{"compound": "rhombohedral Zn2Zr3Y2", "space_group": "R3m, rhombohedral", "system": "using the La2Zr3Zn2 cell parameters", "method": "HISS", "remark": "doubtful: the average over energy may be far from the value at the Fermi level itself, and can even change the other way", "D(E) averaged from about 0.2 eV below to about 0.2 eV above EF [states/eV per atom]": 0.503}
{"compound": "trigonal GaIn2N2As", "space_group": "P3m1, trigonal", "system": "+3% shear deformation between [1-100] and [11-20]", "method": "SCAN", "D(E) averaged from about 0.2 eV below to about 0.2 eV above EF [states/eV per atom]": 0.077}
{"compound": "FrPtF6", "space_group": "R-3m", "system": "+2% biaxial strain in the (0001) plane", "method": "HSE06 hybrid DFT", "remark": "doubtful: the cell isn't fully relaxed", "D(E) averaged from about 0.2 eV below to about 0.2 eV above EF [states/eV per atom]": 0.664, "strain energy [meV per atom]": 0.188, "mean in-plane normal stress in the tension-positive convention [GPa]": 0.359}
{"compound": "tetragonal Ni5CoPtMn", "space_group": "P4/mmm, tetragonal", "method": "DFT-LDA", "D(E) averaged from about 0.2 eV below to about 0.2 eV above EF [states/eV per atom]": 1.557, "degree of spin polarisation around EF [%]": -27.30, "maximum local spin moment [μB]": 2.993}
{"compound": "orthorhombic AlGaMn4", "space_group": "Cmmm, orthorhombic", "system": "biaxially strained by -3.6% in the (001) plane, cell otherwise fixed", "method": "HSE06 hybrid DFT", "D(E) averaged from about 0.2 eV below to about 0.2 eV above EF [states/eV per atom]": 0.600, "strain energy [meV per atom]": 56.20, "mean in-plane normal stress in the tension-positive convention [GPa]": -24.26}
{"compound": "tetragonal GaAu2Ti3", "space_group": "P4/mmm, tetragonal", "method": "r2SCAN+SOC", "D(E) averaged from about 0.2 eV below to about 0.2 eV above EF [states/eV per atom]": 0.997}
{"compound": "γ′-Ni3Al", "space_group": "Pm-3m", "system": "+2.4% biaxial strain in the (110) plane", "method": "SOGGA", "D(E) averaged from about 0.2 eV below to about 0.2 eV above EF [states/eV per atom]": 0.930, "average Fermi velocity [10⁵ m/s]": 2.329, "degree of spin polarisation around EF [%]": -40.35, "maximum local spin moment [μB]": 0.250, "strain energy [meV per atom]": 15.25, "mean in-plane normal stress in the tension-positive convention [GPa]": 9.273, "experimental value": "unstrained Ni3Al (cubic Cu3Au type (L1_2), Pm-3m): ordered moment 0.075 μB (for Ni, magnetisation)"}
{"compound": "cubic AlCo3", "space_group": "Fm-3m, cubic", "method": "PBEsol+SOC", "D(E) averaged from about 0.2 eV below to about 0.2 eV above EF [states/eV per atom]": 1.212, "maximum local spin moment [μB]": 1.691, "largest orbital moment magnitude on any atom [μB]": 0.096}
{"compound": "tetragonal In2Sn3AgAu2", "space_group": "P-4m2, tetragonal", "method": "optB88-vdW", "D(E) averaged from about 0.2 eV below to about 0.2 eV above EF [states/eV per atom]": 0.420}
{"compound": "rhombohedral Zn3C", "space_group": "R-3m, rhombohedral", "method": "DFT (PBEsol)", "D(E) averaged from about 0.2 eV below to about 0.2 eV above EF [states/eV per atom]": 0.325, "average Fermi velocity [10⁵ m/s]": 8.246, "intraband plasma frequency ωp (isotropic average) [eV]": 7.250, "basal-plane Drude plasma energy ħω_p [eV]": 7.682, "unscreened plasma frequency along c [eV]": 6.296, "directionally averaged resistivity–mean free path product [10⁻¹⁶ Ω m²]": 8.991}
{"compound": "Sc3AlO", "space_group": "Pm-3m", "method": "LAK", "D(E) averaged from about 0.2 eV below to about 0.2 eV above EF [states/eV per atom]": 0.700}
{"compound": "orthorhombic CrNb3", "space_group": "Immm, orthorhombic", "method": "HISS", "D(E) averaged from about 0.2 eV below to about 0.2 eV above EF [states/eV per atom]": 0.691, "average Fermi velocity [10⁵ m/s]": 4.471}